DFT results

Q: What does PBEsol give for Zr2Ga in I4/mcm?
A: The formation enthalpy is -0.5 eV atom⁻¹.
In the lab, it shows a formation enthalpy of -160 kJ/mol (give or take 0.022, by direct synthesis calorimetry).

Q: What does optB88-vdW give for AlTa4C3 MAX phase?
A: The bulk modulus is 236 GPa.
When it is measured, the bulk modulus is 261 GPa (high-pressure X-ray diffraction).

Q: What does HSE06 give for rock-salt ThN in Fm-3m?
A: The formation enthalpy is -1.6 eV atom⁻¹.
In the lab, it shows a formation enthalpy of -378.7 kJ/mol, or -1.962 eV/atom (cubic, 298 K).

Task: estimate the vdW-DF3-opt2 result for tetragonal Li2B4O7 in I41cd.
Answer: a-axis length 9.450 Å and unit-cell parameter c 10.348 Å
In experiments on Li2B4O7 (I41cd), a = 9.479, c = 10.29 Å (tetragonal, single crystal).

Task: estimate the BEEF-vdW result for DyAs in Fm-3m.
Answer: formation enthalpy -1.5 eV atom⁻¹
When it is measured, the formation enthalpy is -78.1 kcal/mol (NaCl structure).

Q: What does r²SCAN+D4 give for tetragonal CuLaOS in P4/nmm?
A: The formation enthalpy is -2.3 eV atom⁻¹.

Q: What does HSEsol give for 1T-ZrSe2 in P-3m1?
A: The highest zone-center phonon frequency with LO-TO splitting is 274 cm⁻¹.

Task: estimate the revPBE+D3 result for orthorhombic Cr7C3.
Answer: a-axis length 4.432 Å, unit cell dimension b 6.856 Å and unit-cell parameter c 11.917 Å
When Cr7C3 (Pnma) is measured, a = 4.526, b = 7.01, c = 12.142 Å (diffraction, on the paper's own axes).

Q: What does HSE06 give for tetragonal cesium indium chloride (CsInCl3) in I4/m?
A: The atomic volume is 33 A^3/atom.

Q: What does optB88-vdW give for tetragonal europium selenide (EuSe2) in I4/mcm?
A: The Eu spin moment is 6.72 Bohr magnetons.

Task: estimate the BEEF-vdW result for ZrAu2 in I4/mmm.
Answer: Zr spin moment 0.12 Bohr magnetons

Task: estimate the r²SCAN+D3 result for C16 Zr2Ni in I4/mcm.
Answer: Ni spin moment 0.00 Bohr magnetons